DFT results

Within MACE-MPA-0 (machine-learned potential), trigonal Al₃P₂As in P3m1, trigonal (lattice fixed to that of Ga₃P₂As) is found to have a Hill shear modulus of 41.37 GPa, an isotropic Young's modulus in the Voigt–Reuss–Hill (VRH) scheme of 107.3 GPa, an elastic stiffness c11 of 152.9 GPa, an elastic stiffness c12 of 60.53 GPa, an elastic stiffness c13 of 50.89 GPa and an elastic stiffness c33 of 163.9 GPa.
Within SevenNet-l3i5 (machine-learned potential), SnPb2Se2Te in P-3m1 is found to have a Hill shear modulus of 21.60 GPa, an isotropic Young's modulus in the Voigt–Reuss–Hill (VRH) scheme of 55.58 GPa, an elastic stiffness c11 of 70.99 GPa, an elastic stiffness c12 of 25.09 GPa, an elastic stiffness c13 of 34.68 GPa and an elastic stiffness c33 of 59.89 GPa.
Experiment gives SiO2 (P3221) a shear modulus of 29.47 GPa (quartz, single crystal, effective shear modulus of the quartz crystal microbalance plate, not an isotropic average), a Young's modulus of 76 GPa (quartz, single crystal, whisker, along whisker axis), a C11 of 86.8 GPa (296 K, ultrasonic pulse-echo), a C12 of 7.09 GPa (α-quartz, single crystal, 293 K, ultrasonic), a C13 of 11.91 GPa (quartz, single crystal, constant electric field) and a C33 of 105.5 GPa (303 K, resonant ultrasound spectroscopy). alpha-quartz SiO2 in P3221 was studied in rigid-ion Morse (force field), where its Hill shear modulus equals 40.72 GPa, its isotropic Young's modulus in the Voigt–Reuss–Hill (VRH) scheme equals 90.04 GPa, its elastic stiffness c11 equals 86.56 GPa, its elastic stiffness c12 equals 8.82 GPa, its elastic stiffness c13 equals 11.80 GPa and its elastic stiffness c33 equals 106.4 GPa.
Within PET-OMat-S (machine-learned potential), tetragonal ruthenium vanadium nickel silicide (RuVNi₂Si₈) in P4/mmm, tetragonal is found to have a Hill shear modulus of 64.65 GPa, an isotropic Young's modulus in the Voigt–Reuss–Hill (VRH) scheme of 169.0 GPa, an elastic stiffness c11 of 233.0 GPa, an elastic stiffness c12 of 67.11 GPa, an elastic stiffness c13 of 122.1 GPa and an elastic stiffness c33 of 236.3 GPa.
NbMo2CrN4 in P2/m was studied in MACE-MPA-0 (machine-learned potential), where its Hill shear modulus equals 156.3 GPa, its isotropic Young's modulus in the Voigt–Reuss–Hill (VRH) scheme equals 406.7 GPa, its ν_VRH equals 0.301, its polycrystalline longitudinal sound velocity equals 8.144 km/s, its polycrystalline transverse sound velocity equals 4.348 km/s and its Θ_D (elastic) equals 674.3 K.
Within MACE-MPA-0+D3(BJ) (machine-learned potential), In4NPAs2 in I-4 is found to have a Hill shear modulus of 26.23 GPa, an isotropic Young's modulus in the Voigt–Reuss–Hill (VRH) scheme of 70.42 GPa, an elastic stiffness c11 of 95.41 GPa, an elastic stiffness c12 of 63.69 GPa, an elastic stiffness c13 of 63.49 GPa and an elastic stiffness c33 of 98.44 GPa.
Within r2SCAN, rhombohedral yttrium gallium oxide (YGaO₃) in R32, rhombohedral is found to have a Hill shear modulus of 68.10 GPa, an isotropic Young's modulus in the Voigt–Reuss–Hill (VRH) scheme of 181.4 GPa, an elastic stiffness c11 of 303.8 GPa, an elastic stiffness c12 of 154.0 GPa and an elastic stiffness c13 of 125.1 GPa.
rhombohedral zirconium tantalum niobium nitride (ZrTa₂Nb₂N₅) in R3m, rhombohedral was studied in PET-OMat-S (machine-learned potential), where its Hill shear modulus equals 74.33 GPa, its isotropic Young's modulus in the Voigt–Reuss–Hill (VRH) scheme equals 204.8 GPa, its elastic stiffness c11 equals 379.4 GPa, its elastic stiffness c12 equals 206.8 GPa, its elastic stiffness c13 equals 255.9 GPa and its elastic stiffness c33 equals 317.9 GPa.
orthorhombic zirconium tantalum silicide (ZrTa₃Si₄) in Pmm2, orthorhombic was studied in PET-OMAD-S (machine-learned potential), where its Hill shear modulus equals 67.18 GPa, its isotropic Young's modulus in the Voigt–Reuss–Hill (VRH) scheme equals 177.3 GPa, its ν_VRH equals 0.320, its polycrystalline longitudinal sound velocity equals 5.146 km/s, its polycrystalline transverse sound velocity equals 2.649 km/s and its Θ_D (elastic) equals 349.2 K.
rhombohedral Cd₂SeTe in R3m, rhombohedral was studied in bond-order (force field), where its Hill shear modulus equals 17.63 GPa, its isotropic Young's modulus in the Voigt–Reuss–Hill (VRH) scheme equals 46.62 GPa, its energy difference ΔE with respect to the P3m1 phase equals -0.24 meV atom⁻¹, its ν_VRH equals 0.322, its polycrystalline longitudinal sound velocity equals 3.393 km/s and its polycrystalline transverse sound velocity equals 1.737 km/s.
Within PET-OMAD-S (machine-learned potential), hexagonal TaSiC₂ in P6₃mc, hexagonal is found to have a Hill shear modulus of 87.20 GPa, an isotropic Young's modulus in the Voigt–Reuss–Hill (VRH) scheme of 228.8 GPa, an elastic stiffness c11 of 346.9 GPa, an elastic stiffness c12 of 111.3 GPa, an elastic stiffness c13 of 129.7 GPa and an elastic stiffness c33 of 396.2 GPa.
Within PBE, cubic titanium nickel germanide (TiNiGe) in F-43m, cubic (lattice fixed to that of TiNiSn) is found to have a Hill shear modulus of 56.66 GPa, an isotropic Young's modulus in the Voigt–Reuss–Hill (VRH) scheme of 133.4 GPa, an elastic stiffness c11 of 128.3 GPa, an elastic stiffness c12 of 39.25 GPa and an elastic stiffness c44 of 66.60 GPa.
orthorhombic hafnium titanium iron hydride (HfTiFe₂H₂) in Amm2, orthorhombic was studied in MACE-MPA-0 (machine-learned potential), where its Hill shear modulus equals 58.04 GPa and its isotropic Young's modulus in the Voigt–Reuss–Hill (VRH) scheme equals 154.9 GPa.
Ga5PAs3Sb in R3m was studied in GFN1-xTB (tight binding), where its Hill shear modulus equals 25.99 GPa, its isotropic Young's modulus in the Voigt–Reuss–Hill (VRH) scheme equals 67.91 GPa, its elastic stiffness c11 equals 94.36 GPa, its elastic stiffness c12 equals 45.57 GPa, its elastic stiffness c13 equals 33.55 GPa and its elastic stiffness c33 equals 112.9 GPa.
HfTiOs2As2 in Amm2 was studied in PET-OMat-S (machine-learned potential), where its Hill shear modulus equals 57.03 GPa and its isotropic Young's modulus in the Voigt–Reuss–Hill (VRH) scheme equals 155.8 GPa.
rhombohedral zinc tin nitride (ZnSnN₂) in R3m, rhombohedral was studied in PBE+D3(BJ), where its Hill shear modulus equals 58.71 GPa, its isotropic Young's modulus in the Voigt–Reuss–Hill (VRH) scheme equals 152.8 GPa, its elastic stiffness c11 equals 235.6 GPa, its elastic stiffness c12 equals 98.47 GPa, its elastic stiffness c13 equals 63.48 GPa and its elastic stiffness c33 equals 231.5 GPa.
monoclinic Na-Li-Pd compound NaLiPd₆ in C2/m, monoclinic was studied in PET-OMat-S (machine-learned potential), where its Hill shear modulus equals 36.72 GPa, its isotropic Young's modulus in the Voigt–Reuss–Hill (VRH) scheme equals 98.98 GPa, its ν_VRH equals 0.348, its polycrystalline longitudinal sound velocity equals 4.185 km/s, its polycrystalline transverse sound velocity equals 2.022 km/s and its Θ_D (elastic) equals 271.7 K.
monoclinic aluminum scandium gallium nitride (AlScGa₆N₈) in C2/m, monoclinic was studied in PET-OMat-S (machine-learned potential), where its Hill shear modulus equals 131.9 GPa, its isotropic Young's modulus in the Voigt–Reuss–Hill (VRH) scheme equals 325.7 GPa, its ν_VRH equals 0.235, its polycrystalline longitudinal sound velocity equals 7.752 km/s, its polycrystalline transverse sound velocity equals 4.562 km/s and its Θ_D (elastic) equals 701.8 K.
Within MACE-MPA-0 (machine-learned potential), cubic KSrNbTaO₆ in F-43m, cubic is found to have a Hill shear modulus of 89.79 GPa, an isotropic Young's modulus in the Voigt–Reuss–Hill (VRH) scheme of 228.6 GPa, an elastic stiffness c11 of 339.7 GPa, an elastic stiffness c12 of 81.97 GPa, an elastic stiffness c44 of 70.27 GPa and a ν_VRH of 0.273.
Within LDA, trigonal mercury zinc selenide (HgZnSe₂) in P3m1, trigonal (remark: doubtful) is found to have a Hill shear modulus of 19.93 GPa, an isotropic Young's modulus in the Voigt–Reuss–Hill (VRH) scheme of 53.98 GPa, an elastic stiffness c11 of 84.37 GPa, an elastic stiffness c12 of 49.65 GPa, an elastic stiffness c13 of 43.54 GPa and an elastic stiffness c33 of 115.5 GPa.
In experiments on Ta (Im-3m), the shear modulus is 69.2 GPa (bcc, polycrystal, 298 K), the Young's modulus is 186 GPa (bulk), the C11 is 266 GPa (bcc, 298 K), the C12 is 160.98 GPa (bcc, single crystal, 298 K, adiabatic) and the C44 is 82.5 GPa (single crystal). Within PET-OMat-S (machine-learned potential), bcc Ta is found to have a Hill shear modulus of 34.41 GPa, an isotropic Young's modulus in the Voigt–Reuss–Hill (VRH) scheme of 97.26 GPa, an elastic stiffness c11 of 226.2 GPa, an elastic stiffness c12 of 167.9 GPa and an elastic stiffness c44 of 38.41 GPa.
tetragonal Cd₂SSe in P4/mmm, tetragonal was studied in PBEsol, where its Hill shear modulus equals 34.32 GPa, its isotropic Young's modulus in the Voigt–Reuss–Hill (VRH) scheme equals 89.68 GPa, its ν_VRH equals 0.306, its polycrystalline longitudinal sound velocity equals 4.317 km/s, its polycrystalline transverse sound velocity equals 2.280 km/s and its Θ_D (elastic) equals 274.6 K.
As measured, Sr (Fm-3m) has a shear modulus of 6.08 GPa, a Young's modulus of 15.7 GPa (α (A1), 298 K), a C11 of 17 GPa (from measured phonon spectra), a C12 of 9.9 GPa (single crystal, 298 K), a C44 of 9.9 GPa (from measured phonon spectra) and a Poisson's ratio of 0.28 (α (A1), 298 K). α-Sr was studied in PBE, where its Hill shear modulus equals 6.09 GPa, its isotropic Young's modulus in the Voigt–Reuss–Hill (VRH) scheme equals 15.61 GPa, its elastic stiffness c11 equals 15.18 GPa, its elastic stiffness c12 equals 10.26 GPa, its elastic stiffness c44 equals 10.99 GPa and its ν_VRH equals 0.281.
cubic manganese antimonide (Mn₃Sb) in Pm-3m, cubic was studied in PBEsol, where its Hill shear modulus equals 105.2 GPa, its isotropic Young's modulus in the Voigt–Reuss–Hill (VRH) scheme equals 267.9 GPa, its elastic stiffness c11 equals 291.4 GPa, its elastic stiffness c12 equals 149.3 GPa, its elastic stiffness c44 equals 136.9 GPa and its largest single-site spin moment (m_max) equals 1.976 Bohr magnetons.